Calculated properties

TPSS gives Al2GaAs3 (R3) a formation energy of -0.43 eV atom⁻¹.

r2SCAN0 predicts that Al2STe2 (Imm2) has a calculated bandgap energy of 4.13 eV.

PET-OMAD-S (machine-learned potential) gives ordered In0.25Ga0.5Al0.25As (I-4) a stiffness matrix element C44 of 42.20 GPa, a Poisson's ratio (Voigt–Reuss–Hill average) of 0.278, a Vickers hardness (empirical model) of 4.835 GPa, a longitudinal wave velocity of the polycrystalline aggregate of 4.553 km/s, a polycrystalline transverse sound velocity of 2.527 km/s and a θD^el of 290.3 K.

rev-vdW-DF2+U gives CaNi4O8 (R-3m) (-1.5% uniaxial strain parallel to [0001]) a highest spin moment of any atom of 1.730 μB.

r2SCAN gives LaLuCu2O2Te2 (P4mm) a mh* (harmonic average over directions) of 0.425 m_0.

PBEsol gives YGaH6 (R-3m) (+2% biaxial strain in the (0001) plane) a DOS within ~0.2 eV of EF of 0.106 states/eV per atom, a strain energy per atom of 3.414 meV per atom and an avg. in-plane stress (+ = tension) of 3.304 GPa.

r2SCAN gives SrPb5Te6 (C2/m) (+4.5% (010) biaxial strain, out-of-plane dimension fixed) a lowest optical-branch frequency at the BZ center (negative for an imaginary mode) of -52.53 cm^-1, an orientationally averaged electronic relative permittivity εr,∞ of 15.19 and a static refractive index n(0) averaged over directions of 3.897.

rev-vdW-DF2 predicts that Ca2AuAg (P4/mmm) has a DOS within ~0.2 eV of EF of 0.704 states/eV per atom and a Fermi-surface average of vF of 6.130 10⁵ m/s.

PBEsol predicts that Au2GeSb (R-3m) has a volume per atom of 20.6 Å3/atom.

PBEsol gives SrPb2Te3 (P-3m1) a formation energy of -0.81 eV atom⁻¹.

r2SCAN gives Zn4SSe2Te (P-4m2) a volume per atom of 23.3 Å3/atom.

BLYP predicts that Co2FeAl (P4/mmm) has a formation energy of -0.32 eV atom⁻¹. Experiment gives Co2FeAl (alloy, Pm-3m) a formation enthalpy of -90 kJ/mol (298 K, high-temperature direct synthesis calorimetry).

r2SCAN gives tetragonal BaWO4 a calculated bandgap energy of 5.25 eV.

r2SCAN+SOC predicts that TiTaNbIr (F-43m) has a DOS within ~0.2 eV of EF of 0.729 states/eV per atom and a Fermi-surface average of vF of 3.624 10⁵ m/s.

SCAN+rVV10 gives Al2Sn4O11 (P-1) a calculated bandgap energy of 2.03 eV.

r2SCAN gives Ca2AsCl (P4/mmm) a volume per atom of 25.7 Å3/atom.

HSE06 gives low-pressure Mg3BN3 (-1.5% uniaxial strain parallel to [1-100]) a calculated bandgap energy of 2.50 eV.

LDA+U gives CaF2-type CrO2 a volume per atom of 8.4 Å3/atom. When CrO2 (P42/mnm) is measured, the volume is 9.50 Å³/atom (diffraction).

MS-PBEl predicts that SrAs2Se2S2 (P1) (remark: doubtful) has a mh* (harmonic average over directions) of 1.563 m_0.

HSE06 predicts that ZrSi4C5 (I-4) has a formation energy of -0.15 eV atom⁻¹.

MEAM (force field) predicts that Mn3FeNi2 (P4/mmm) (+1.5% biaxial strain parallel to (110)) (remark: without LO-TO splitting) has an ω_max(Γ) of 306 cm^-1.

PET-MAD-S 1.6 (machine-learned potential) predicts that Cu2CaGeSe4 (I-42m) has a formation energy of -0.74 eV atom⁻¹.

PBEsol predicts that AgY2 (P4/mmm) has an incompressibility of 58 GPa.

r2SCAN+D3(BJ)-ATM predicts that Ba6ZrTe3Se5 (Fmm2) has a calculated bandgap energy of 1.87 eV.

PBEsol predicts that Ca6SeS5 (P-62m) has a mh* (harmonic average over directions) of 0.460 m_0, a polycrystalline shear modulus in the Voigt-Reuss-Hill approximation of 37.51 GPa, an isotropic Young's modulus in the Voigt–Reuss–Hill (VRH) scheme of 92.78 GPa, a stiffness matrix element C11 of 103.5 GPa and a stiffness matrix element C12 of 39.69 GPa.

RS-DDH predicts that Al3BN4 (P-43m) (at 6 gigapascals) has a calculated bandgap energy of 5.19 eV.

rVV10 predicts that HgGaBr4 (P-1) (at 6 gigapascals) has a lowest optical-branch frequency at the BZ center (negative for an imaginary mode) of 24.88 cm^-1.

PBEsol predicts that CuInSiTe4 (I-4) has a lowest optical-branch frequency at the BZ center (negative for an imaginary mode) of 51.77 cm^-1.

r2SCAN gives Hf2ZnAl3 (R-3m) a lowest optical-branch frequency at the BZ center (negative for an imaginary mode) of 122.5 cm^-1.

r2SCAN+D4+SOC gives φ-AgIn2 (I4/mcm) (-4.5% (110) biaxial strain, out-of-plane dimension fixed) a DOS within ~0.2 eV of EF of 0.343 states/eV per atom, a strain energy per atom of 42.87 meV per atom and an avg. in-plane stress (+ = tension) of -7.977 GPa.

r2SCAN gives D022 TaAl3 (I4/mmm) (-0.5% biaxial strain in the (100) plane) a volume per atom of 15.5 Å3/atom. As measured, unstrained TaAl3 (I4/mmm) has a volume of 15.75 Å³/atom (293 K, diffraction).

PBEsol gives Sr2Fe2OS2Br2 (I4/mmm) an incompressibility of 64 GPa.